DFT results

formula, symmetry, system, functional, remark, result, measured
potassium tetrafluoroberyllate (K2BeF4), "Pnma, No. 62", -, PBEsol, -, computed direct gap E_g^dir 7.07 eV, -
LiTaMoO6, P-421m, -, HSE06, -, computed direct gap E_g^dir 3.95 eV; computed SOC-corrected band gap 3.78 eV; ρ_calc 6.26 g/cm3; E_compound − E_competing phases 36 meV per atom, -
Ba2SnB6S12, "R-3, No. 148", -, HSE06, -, computed direct gap E_g^dir 2.66 eV; computed SOC-corrected band gap 2.31 eV, -
Cs2NaGdHF5, "Amm2, No. 38", -, HSE06, -, computed direct gap E_g^dir 5.05 eV, -
Si2OSe3, "P-4n2, No. 118", -, HSE06, -, computed direct gap E_g^dir 3.15 eV, -
HgBeTe2, P-4m2, -, HSE06, -, computed direct gap E_g^dir 1.53 eV; computed SOC-corrected band gap 0.92 eV, -
B3 magnesium selenide, -, -, HSE06, -, computed direct gap E_g^dir 3.67 eV; computed SOC-corrected band gap 3.53 eV, "band gap = 4.05 eV (zinc blende, 300 K), band gap = 4.0 eV (zincblende)"
Cu2Ga3Al3TeS9, "P1, No. 1", -, HSE06, -, computed direct gap E_g^dir 2.67 eV; computed SOC-corrected band gap 2.66 eV, -
SnGeO2F4, "P-1, No. 2", -, HSE06, -, computed direct gap E_g^dir 4.26 eV; computed SOC-corrected band gap 4.16 eV; ρ_calc 4.97 g/cm3; E_compound − E_competing phases 70 meV per atom, -
SrNb3Br9, "P-1, No. 2", -, r2SCAN, -, computed direct gap E_g^dir 1.13 eV, -
neodymium disilicate (Nd2Si2O7), "P-1, No. 2", -, HSE06, 4f levels left out, computed direct gap E_g^dir 6.59 eV, -
InGa3Sb3As, "P3m1, No. 156", -, HSE06, -, computed direct gap E_g^dir 0.54 eV; computed SOC-corrected band gap 0.30 eV, -
Na3LiNiSn4O12, P2/m, -, HSE06, -, computed direct gap E_g^dir 2.76 eV, -
ScPtP, "F-43m, No. 216", -, HSE06, -, computed direct gap E_g^dir 0.61 eV; computed SOC-corrected band gap 0.44 eV, -
Bi3Ga5O12, "Pm, No. 6", -, HSE06, -, computed direct gap E_g^dir 3.28 eV, -
palladium(II) selenide (PdSe), "P42/mbc, No. 135", -, HSE06, -, computed direct gap E_g^dir 1.03 eV; ρ_calc 7.73 g/cm3, PdSe (P42/m): density = 7.8 g/cm³
AgAlSiO4, "P63, No. 173", -, HSE06, -, computed direct gap E_g^dir 3.98 eV; computed SOC-corrected band gap 3.93 eV; ρ_calc 2.93 g/cm3; E_compound − E_competing phases 24 meV per atom, -
PdPtF8, C2, -, HSE06, -, computed direct gap E_g^dir 2.58 eV, -
Sn6SiO8, "F-43m, No. 216", -, HSE06, -, computed direct gap E_g^dir 2.56 eV; computed SOC-corrected band gap 2.19 eV, -
Ca2Al2Sn2O9, "Pbcn, No. 60", -, HSE06, -, computed direct gap E_g^dir 4.89 eV; computed SOC-corrected band gap 4.89 eV; ρ_calc 4.64 g/cm3; E_compound − E_competing phases -22 meV per atom, -
ThZrO4, "P21, No. 4", -, HSE06, -, computed direct gap E_g^dir 5.80 eV, -
strontium zinc oxide (SrZnO2), "Pnma, No. 62", -, HSE06, -, computed direct gap E_g^dir 3.85 eV; computed SOC-corrected band gap 3.85 eV; ρ_calc 5.57 g/cm3; E_compound − E_competing phases 0 meV per atom, "SrZnO2 (Pnma): band gap = 3.95 eV (nanostructure, optical absorption edge)"
KGd(CO3)2, "R-3, No. 148", -, HSE06, -, computed direct gap E_g^dir 6.17 eV, -
3R-silver aluminate, -, -, HSE06, -, computed direct gap E_g^dir 4.15 eV, -
MgInO(PO4), "Pnma, No. 62", -, HSE06, -, computed direct gap E_g^dir 5.29 eV; computed SOC-corrected band gap 5.26 eV, -
Li3Mg2FeO6, "C2/m, No. 12", -, r2SCAN+U, -, computed direct gap E_g^dir 1.74 eV, -
CaYScO4, "Pnma, No. 62", -, HSE06, -, computed direct gap E_g^dir 5.16 eV; computed SOC-corrected band gap 5.16 eV, -
NaCd2AlO4, "Pmn21, No. 31", -, HSE06, -, computed direct gap E_g^dir 3.17 eV; computed SOC-corrected band gap 2.96 eV, -
NaLuP2S6, "R3, No. 146", ISPIN = 1, r2SCAN+rVV10, -, computed direct gap E_g^dir 3.03 eV, -
Y3Bi5O12, "I-43m, No. 217", -, HSE06, -, computed direct gap E_g^dir 3.89 eV, -
ordered In0.5Ga0.5Te, "Pnma, No. 62", -, HSE06, -, computed direct gap E_g^dir 1.12 eV; computed SOC-corrected band gap 1.00 eV, -
BeGaB3O7, "C2221, No. 20", -, HSE06, -, computed direct gap E_g^dir 6.53 eV; computed SOC-corrected band gap 6.43 eV; ρ_calc 4.08 g/cm3; E_compound − E_competing phases 21 meV per atom, -